First-principles data

RuIrAlCu intermetallic (space group P3m1)
functional: DFT-PBEsol
remark: without LO-TO splitting
highest-frequency Γ mode without LO–TO splitting: 352 cm⁻¹

rock-salt KF, at 15 GPa
functional: DFT-PBE
remark: without LO-TO splitting
highest-frequency Γ mode without LO–TO splitting: 299 cm⁻¹
experimental value: KF (Fm-3m) at ambient pressure: highest zone-centre phonon = 185.8 cm⁻¹

strontium palladium oxide Sr2PdO3 (space group Immm)
functional: DFT-PBEsol
remark: without LO-TO splitting
highest-frequency Γ mode without LO–TO splitting: 648 cm⁻¹

θ-Al2Cu (space group I4/mcm)
functional: DFT-PBEsol
remark: without LO-TO splitting
highest-frequency Γ mode without LO–TO splitting: 324 cm⁻¹

scandium indium nitride ScInN2 (space group P4/mmm)
functional: PET-OMat-S (machine-learned potential)
remark: without LO-TO splitting
highest-frequency Γ mode without LO–TO splitting: 499 cm⁻¹

chalcopyrite LiInTe2 (space group I-42d)
functional: DFT-PBEsol
remark: without LO-TO splitting
highest-frequency Γ mode without LO–TO splitting: 328 cm⁻¹

antifluorite Li2Te
functional: DFT-PBEsol
remark: without LO-TO splitting
highest-frequency Γ mode without LO–TO splitting: 308 cm⁻¹

ruthenium nickel silicide RuNiSi4 (space group P4/mmm)
functional: DFT-PBEsol
remark: without LO-TO splitting
highest-frequency Γ mode without LO–TO splitting: 394 cm⁻¹

titanium ruthenium platinum silicide TiRuPtSi2 (space group I-4m2)
functional: DFT-PBEsol
remark: without LO-TO splitting
highest-frequency Γ mode without LO–TO splitting: 583 cm⁻¹

BeCdSeTe (space group Pmm2)
functional: PET-OMAD-S (machine-learned potential)
remark: without LO-TO splitting
highest-frequency Γ mode without LO–TO splitting: 467 cm⁻¹

YVO4 (space group I41/amd)
functional: PET-OMAD-S (machine-learned potential)
remark: without LO-TO splitting
highest-frequency Γ mode without LO–TO splitting: 889 cm⁻¹
experimental value: highest zone-centre phonon = 891.1 cm⁻¹ (Raman)

γ-TiAl (space group P4/mmm), at 15 GPa
functional: DFT (LDA)
remark: without LO-TO splitting
highest-frequency Γ mode without LO–TO splitting: 381 cm⁻¹